First-principles data

When Al2B2P3As (P3m1) is calculated with PET-MAD-S 1.6 (machine-learned potential), the volume per atom is 16.4 Å³/atom.
When ScAgGe (scandium silver germanide) (P-62m) is calculated with PET-MAD-S 1.6 (machine-learned potential), the volume per atom is 18.3 Å³/atom.
We ran SevenNet-l3i5 (machine-learned potential) on Fe4PdPtB4 (iron palladium platinum boride) (P4/m) and found that its volume per atom is 9.9 Å³/atom.
When hexagonal close-packed Ru is calculated with DFT-PBEsol, the volume per atom is 13.3 Å³/atom. In experiments on it, the volume is 13.55 Å³/atom (diffraction).
When Sc2HfZn6 (P6/mmm) is calculated with DFT-PBEsol, the volume per atom is 16.4 Å³/atom.
When Pt3Ge (platinum germanide) (C2/m) is calculated with DFT-PBEsol, the volume per atom is 15.1 Å³/atom.
When the Ag-Cu compound Ag3Cu (P4/mmm) is calculated with DFT-PBEsol, the volume per atom is 15.4 Å³/atom.
We ran DFT-r2SCAN on SrPdNiZn (R3m) and found that its volume per atom is 20.7 Å³/atom.
We ran EAM (force field) on the Ti-Co-Cu compound TiCoCu2 (P4/mmm) and found that its volume per atom is 12.9 Å³/atom.
We ran DFT-r2SCAN on wolframite-type GaNbO4 and found that its volume per atom is 10.6 Å³/atom. When GaNbO4 (C2) is measured, the volume is 12.59 Å³/atom (diffraction).
We ran DFT-PBEsol on the Ni-Pd-Cu-Sn compound NiPd3Cu2Sn2 (Pmmm) and found that its volume per atom is 14.5 Å³/atom.
When CsRhSe2 (cesium rhodium selenide) (P-3m1) is calculated with r2SCAN+D3(BJ)-ATM, the volume per atom is 25.5 Å³/atom.
We ran DFT-r2SCAN on AuBS2 (P2_1) and found that its volume per atom is 18.1 Å³/atom.
When the Li-Cu-Ag-Zn compound LiCuAg3Zn4 (Imm2) is calculated with r2SCAN+SOC, the volume per atom is 14.7 Å³/atom.
When ordered SrAl0.5In0.5 (Cm) is calculated with r2SCAN+D4, the volume per atom is 38.9 Å³/atom.
We ran PET-MAD-S 1.6 (machine-learned potential) on RuPdZnGa (F-43m) and found that its volume per atom is 13.6 Å³/atom.
We ran PET-OMAD-S+D3(BJ) (machine-learned potential) on ordered Mg0.5Zn0.5O (Pmmn) and found that its volume per atom is 9.3 Å³/atom.
We ran r2SCAN+D3(BJ) on Bi3Sb3S4Te5 (P1) and found that its volume per atom is 30.0 Å³/atom.
When Cs2LiAgCl4 (cesium lithium silver chloride) (P4mm) is calculated with DFT-r2SCAN, the volume per atom is 30.2 Å³/atom.
When Au4Li3 (Immm) is calculated with DFT-HSE06, the volume per atom is 15.7 Å³/atom.
When Cu2SiS3 (Fdd2) is calculated with SevenNet-l3i5 (machine-learned potential), the volume per atom is 17.8 Å³/atom.
When the Sr-Ca-Ru-Ga compound SrCaRu4Ga10 (C2/m) is calculated with PET-MAD-S 1.6 (machine-learned potential), the volume per atom is 18.4 Å³/atom.
When PtSeTe (P3m1) is calculated with PET-MAD-S 1.6 (machine-learned potential) (remark: doubtful: it relaxed to a cell whose proportions differ from the given one's by over 8%), the volume per atom is 24.1 Å³/atom.
We ran DFT-r2SCAN on the Nb-Mo compound Nb3Mo5 (Im-3m) and found that its volume per atom is 16.4 Å³/atom.
We ran DFT-HSE06 on the Mg-Sc-Hf compound Mg2Sc3Hf (P4/mmm) and found that its volume per atom is 23.6 Å³/atom.
When SrCuNiF6 (strontium copper nickel fluoride) (C2) is calculated with MACE-MPA-0 (machine-learned potential), the volume per atom is 14.7 Å³/atom.
When Cr3C2 (chromium carbide) (Cmcm) is calculated with DFT-PBEsol, the volume per atom is 8.7 Å³/atom. Experimentally, Cr3C2 (Pnma) has a volume of 8.98 Å³/atom (diffraction).
We ran DFT-PBEsol on rock-salt NdN and found that its volume per atom is 15.4 Å³/atom. In the lab, NdN (Fm-3m) shows a volume of 17.18 Å³/atom (diffraction).
We ran DFT-PBEsol on the Fe-Ir compound Fe5Ir4 (I4/mmm) (remark: not the ground state) and found that its volume per atom is 12.2 Å³/atom.
We ran r2SCAN+D3(BJ) on Cs2CuAgO2 (cesium copper silver oxide) (Fmmm) and found that its volume per atom is 25.2 Å³/atom.
We ran DFT-HSE06 on Cs2KHSe2O8 (C2/m) and found that its volume per atom is 19.2 Å³/atom.
When the Sc-Nb-Co compound Sc4NbCo5 (P4/mmm) is calculated with PET-OMat-S (machine-learned potential), the volume per atom is 15.2 Å³/atom.